ZrSiO4 (zirconium silicate) in I4_1/amd, #141 was studied in r²SCAN+D3, where its calculated electronic band gap equals 5.28 eV. In experiments on ZrSiO4 (I41/amd), the band gap is 7.1 eV (estimate from synchrotron-excited luminescence spectra).

BaIn2O4 in P21/c (on the r2SCAN structure) was studied in DD-r²SCANH with spin-orbit coupling, where its calculated electronic band gap equals 3.61 eV. When it is measured, the band gap is 2.8 eV (monoclinic, powder, diffuse reflectance).